Calculated properties

compound & space group & case & method & remark & result & experimental value \\
\hline
In2Ga2PAs3 & Pm & - & r2SCAN meta-GGA & doubtful: it includes the strain energy of another functional's geometry & formation energy per atom -0.4 eV/atom & - \\
MnFeAl2Sn2 & P-4m2 & biaxially strained by -3.6% in the (001) plane & AM05 & - & density of states N(E) averaged over approximately E_F ± 0.2 eV 0.703 states/eV per atom; spin polarization P close to the Fermi level -47.90 %; largest local spin magnetic moment μ_spin 2.002 μ_B; E_strained − E_unstrained 31.91 meV atom⁻¹; average in-plane normal stress (+ tensile, − compressive) -9.242 GPa & - \\
tricopper arsenide & I-43d & ε_[001] = -0.75%, uniaxial & DFT-LDA & - & density of states N(E) averaged over approximately E_F ± 0.4 eV 0.246 states/eV per atom; E_strained − E_unstrained 0.264 meV atom⁻¹; tension-positive uniaxial stress -0.761 GPa & - \\
Nb4VS8 & P63/mmc & - & DFT (PBEsol) & - & density ρ 5.011 g/cc; mean NN distance 2.406 angstrom; a 6.583 angstrom; lattice constant c 11.99 angstrom; average distance from the V site to its 6 nearest neighbors 2.377 angstrom & - \\
AgScTa2O7 & P4/mmm & - & DFT (PBEsol) & - & formation energy per atom -2.3 eV/atom & - \\
In2Ga2N3As & P3m1 & - & r²SCAN+D3(BJ) & - & a 3.220 angstrom; lattice constant c 14.35 angstrom; density ρ 6.265 g/cc; mean NN distance 2.076 angstrom; minimum first-shell coordination distance d_min of N 1.941 angstrom; d_max from N to its first coordination shell 2.168 angstrom & - \\
Al4Te2SeS & P3m1 & - & PET-OMAD-S+D3(BJ) (machine-learned potential) & - & V/N 25 Å³/atom & - \\
lithiophilite (lithium manganese phosphate) & - & ε_[001] = +3%, uniaxial & PBEsol+U & not the ground state & orientationally averaged effective hole mass (harmonic average) 2.286 m_e; largest local spin magnetic moment μ_spin 4.677 μ_B & unstrained LiMnPO4 (Pnma): ordered moment = 4.29 μB (for Mn) \\